ordered TaW0.8Mo0.2 (space group #123), -1.5% uniaxial strain along [110]
functional: HSE06 hybrid DFT
electronic density of states near the Fermi level (within about 0.2 eV): 0.591 states/eV per atom
strain energy per atom: 1.768 meV atom⁻¹
stress along the uniaxial loading direction (positive for tension): -2.063 GPa

MgHf4InC2 (space group #187)
functional: PET-OMat-S (machine-learned potential)
formation energy: -0.64 eV atom⁻¹

Cd2SeTe (space group P3m1)
functional: MGGAC
computed VBM–CBM gap: 1.37 eV

TiAu4 (space group #87)
functional: HSE12
electronic density of states near the Fermi level (within about 0.2 eV): 0.254 states/eV per atom

CO2-III (space group Cmce), at 1 GPa
functional: r2SCAN+D3(BJ)
CBM effective mass: 0.72 m_e

TeO2 (space group Ima2), +1.5% shear strain between [001] and [100]
functional: r2SCAN meta-GGA
mh* (harmonic average over directions): 1.714 m_e
strain energy per atom: 0.113 meV atom⁻¹
shear stress σs: 0.157 GPa

CuAuAl2Se4 (space group #82)
functional: HSE06 hybrid DFT
computed smallest direct gap: 1.773 eV

TiTaCo6 (space group #225)
functional: DFT-LDA
formation energy: -0.35 eV atom⁻¹

Sn3PtS8 (space group #164)
functional: r2SCAN+D3(BJ)
ρ_calc: 5.121 g/cm^3
⟨dNN⟩: 2.521 Å
length of lattice vector a: 3.627 Å
mean bond length between the Sn site and its 6 nearest neighbours: 2.560 Å

CuMo8 (space group #139)
functional: DFT (PBEsol)
electronic density of states near the Fermi level (within about 0.2 eV): 0.787 states/eV per atom
G_VRH: 86.82 GPa
Hill Young's modulus EH: 234.2 GPa
elastic constant C11: 347.2 GPa
elastic constant C12: 230.2 GPa
elastic constant C13: 186.2 GPa

Co7Al (space group #225), -0.8% biaxial strain in the (001) plane
functional: v2-sregTM
magnetization M: 1.35 μ_B/atom

moganite (SiO2), -1.5% uniaxial strain along [100]
functional: non-SCC DFTB (tight binding)
strain energy per atom: 0.480 meV atom⁻¹
stress along the uniaxial loading direction (positive for tension): -0.807 GPa

Li2GeF6 (space group R3)
functional: r2SCAN meta-GGA
computed smallest direct gap: 7.467 eV

La3Li3Bi4 (space group #220)
functional: HSE06 hybrid DFT
computed VBM–CBM gap: 0.57 eV

BaNi2Ge (space group #194)
functional: PBEsol+SOC
electronic density of states near the Fermi level (within about 0.2 eV): 0.812 states/eV per atom

Pb2Sn2HgS5 (space group Cm)
functional: HSEsol
computed VBM–CBM gap: 0.96 eV

ordered PtZrMo0.5W0.5S6 (space group #5)
functional: PBEsol+DMFT
long-time d-shell moment in the paramagnet (maximum over sites): 2.014 Bohr magnetons
largest instantaneous d-shell magnetic moment: 2.501 Bohr magnetons

SrNiMnGe2 (space group I-4m2), -1.5% biaxial strain in the (110) plane
functional: MACE-MPA-0 (machine-learned potential)
strain energy per atom: 3.433 meV atom⁻¹
mean in-plane normal stress in the tension-positive convention: -2.016 GPa

Pd12AuSn3 (space group P4/mmm)
functional: HSE06 hybrid DFT
remark: doubtful: it includes the strain energy of another functional's geometry
formation energy: -0.53 eV atom⁻¹

Ni4Sn3Sb (space group #15)
functional: DFT (PBEsol)
computed VBM–CBM gap: 0.00 eV

Cd3CaO4 (space group #65), +0.5% biaxial strain in the (001) plane
functional: DFT (PBEsol)
strain energy per atom: 0.365 meV atom⁻¹
mean in-plane normal stress in the tension-positive convention: 1.055 GPa

CeAuGe (space group #186)
functional: r2SCAN meta-GGA
remark: doubtful: the average over energy may be far from the value at the Fermi level itself, and can even change the other way
electronic density of states near the Fermi level (within about 0.2 eV): 2.841 states/eV per atom

HfSiO4 (space group #65), +2.4% biaxial strain in the (010) plane
functional: r2SCAN meta-GGA
cell volume per atom: 10.5 Å^3/atom
experiment: unstrained HfSiO4 (I41/amd): volume = 10.73 Å³/atom (diffraction)

MgNiC2O6 (space group #148)
functional: DFT (PBEsol)
remark: without LO-TO splitting
ω_max(Γ): 1436 1/cm

ordered Cs0.4Na0.2Li0.4Br (space group #1), P1 order
functional: DFT-LDA
CBM effective mass: 0.34 m_e

HgTe (space group #194)
functional: optB86b-vdW
electronic density of states near the Fermi level (within about 0.2 eV): 0.585 states/eV per atom

CBr4 (space group #121), at 3 GPa
functional: HSE06+D3
cell volume per atom: 25.3 Å^3/atom
experiment: CBr4 (C2/c) at ambient pressure: volume = 31.88 Å³/atom (diffraction)

SnTeS4 (space group P-1), -0.5% biaxial strain in the (100) plane
functional: HSE06+D3(BJ)
computed VBM–CBM gap: 1.47 eV

InN (space group #136)
functional: HSEsol
CBM effective mass: 0.07 m_e
experiment: InN (wurtzite, P63mc): electron mass = 0.07 m_e (at band edge)

MgLa2CoCu (space group #123)
functional: HSE06 hybrid DFT
electronic density of states near the Fermi level (within about 0.2 eV): 0.430 states/eV per atom

Rb2LiRhF6 (space group #225)
functional: AM05
computed smallest direct gap: 1.771 eV

C12H8Br2CuN4 (space group #2)
functional: rVV10
maximum spin magnetic moment on a single atom: 0.497 Bohr magnetons